alpha-CuAlBr4 (P-42c): calculated and measured properties

Lattice constant a. Calculations give 5.975 Å with HSE06. In the lab it is 5.732 Å (single crystal, single-crystal X-ray diffraction).

Lattice constant c. Calculations give 10.51 Å with HSE06. Experiment gives 10.605 Å (single crystal, single-crystal X-ray diffraction).

Volume. Calculations give 29.22 Å³/atom with r2SCAN, 28.5 Å³/atom with PBEsol, 28.24 Å³/atom with PET-OMAD-S (machine-learned potential), 31.6 Å³/atom with PBE and 31.28 Å³/atom with HSE06. In the lab it is 29.04 Å³/atom (293 K, diffraction).